## In4Se3 in Pnnm
DFT (PBEsol) results
cell volume per atom: 27.0 Å³ per atom

## LaY3O6 in Ia-3
HSE06 hybrid DFT results
cell volume per atom: 15.7 Å³ per atom

## kotulskite (PdTe) in P6<sub>3</sub>/mmc, No. 194
DFT (PBEsol) results
cell volume per atom: 21.0 Å³ per atom
experiment: volume = 21.17 Å³/atom (diffraction)

## KPtAg in Imma
r2SCAN meta-GGA results
cell volume per atom: 21.1 Å³ per atom

## Y<sub>6</sub>C<sub>3</sub>Te<sub>2</sub> in P-3m1, No. 164
rev-vdW-DF2 results
cell volume per atom: 22.3 Å³ per atom

## Ca2SnGe2 in P4/mbm
r2SCAN meta-GGA results
cell volume per atom: 24.5 Å³ per atom

## HfNi<sub>2</sub>B<sub>2</sub> in I4/mmm, No. 139
r2SCAN meta-GGA results
cell volume per atom: 10.1 Å³ per atom

## Sc4SeS2 in R-3m
r2SCAN meta-GGA results
cell volume per atom: 19.8 Å³ per atom

## Al<sub>2</sub>SiS in I-42d, No. 122
r2SCAN meta-GGA results
cell volume per atom: 21.6 Å³ per atom

## Y<sub>3</sub>AlO<sub>6</sub> in Pnnm, No. 58
r2SCAN meta-GGA results
cell volume per atom: 11.5 Å³ per atom

## Er<sub>4</sub>Sb<sub>3</sub>Te in Pmmm, No. 47
r²SCAN+D4 results
cell volume per atom: 28.4 Å³ per atom

## Pd2Cu5Ga in P4/mmm
r2SCAN meta-GGA results
cell volume per atom: 12.7 Å³ per atom

## Na6Ca3U2O12 in C2
r2SCAN meta-GGA results
cell volume per atom: 14.2 Å³ per atom

## Ti<sub>4</sub>Al<sub>3</sub> in P6/mmm, No. 191
r2SCAN meta-GGA results
cell volume per atom: 16.2 Å³ per atom

## CsTlCaO<sub>3</sub> in Cmcm, No. 63
r2SCAN meta-GGA results
cell volume per atom: 21.3 Å³ per atom

## Li<sub>3</sub>BN<sub>2</sub> in P4<sub>2</sub>/mnm, No. 136
HSE06 hybrid DFT results
cell volume per atom: 9.2 Å³ per atom
experiment: volume = 9.45 Å³/atom (diffraction)